First-principles data

LaGd4Y3O8Te2F4 (space group P4mm, #99) by HSE06 hybrid DFT -> calculated band gap 2.05 eV
PaPtGa (space group F-43m, #216) by r2SCAN meta-GGA -> calculated band gap 0.00 eV
spinel MgRh2O4 by r2SCAN+U -> calculated band gap 1.59 eV
ferrielectric CIPS by HSE06 hybrid DFT -> calculated band gap 2.68 eV
BeS3 (space group I-43m, #217) by HSE06 hybrid DFT -> calculated band gap 2.41 eV
Al6WO12 (space group R-3) by HSE06 hybrid DFT -> calculated band gap 4.21 eV
Cu2ZnSiTeSe3 (space group Cm, #8) by HSE06 hybrid DFT -> calculated band gap 1.34 eV
MgGe3O6 (space group P312, #149) by r2SCAN meta-GGA -> calculated band gap 3.21 eV
T2-MgAl2C2 by HSE06 hybrid DFT -> calculated band gap 2.50 eV
K3Na3Bi2 (space group P-3m1, #164) by r2SCAN+rVV10 -> calculated band gap 0.35 eV
Si7Se12S2 (space group I-42d, #122) by HSE06 hybrid DFT -> calculated band gap 2.68 eV
CsMg6Al5Te14 (space group P1, #1) by HSE06 hybrid DFT -> calculated band gap 2.94 eV
Ge11Si3Se20S8 (space group P222, #16) by HSEsol -> calculated band gap 2.06 eV
9R perovskite barium metasilicate by HSE06 hybrid DFT -> calculated band gap 5.32 eV
YHfN2Cl (space group P3m1) by HSE06 hybrid DFT -> calculated band gap 3.33 eV
In4PH4I5 (space group P-4) by r2SCAN+rVV10 -> calculated band gap 2.02 eV
LiB6C (space group Amm2, #38) by HSE06 hybrid DFT -> calculated band gap 2.05 eV
ZnGaGeN3 (space group P21, #4) by r2SCAN meta-GGA -> calculated band gap 2.16 eV; vs experimental value: ZnGaGeN3 (alloy, P63mc): band gap = 3.03 eV (diffuse reflectance)
palladium silicide (Pd2Si) (space group I4/mmm, #139) by r2SCAN meta-GGA -> calculated band gap 0.00 eV; vs experimental value: Pd2Si (P-62m): band gap = 0 eV (a metal, no gap)
MgTe (space group Fm-3m) by HSEsol -> calculated band gap 1.08 eV; vs experimental value: MgTe (phase not stated): band gap = 3.6 eV
Ta2Zn3Al14Ge (space group R-3m) by DFT (PBEsol) -> calculated band gap 0.00 eV
KLiSi2 (space group I41/acd, #142) by HSE06 hybrid DFT -> calculated band gap 2.03 eV
AcTaO4 (space group I41/a, #88) by HSE06 hybrid DFT -> calculated band gap 6.58 eV
CdSnP8 (space group P-1, #2) by r2SCANh -> calculated band gap 0.24 eV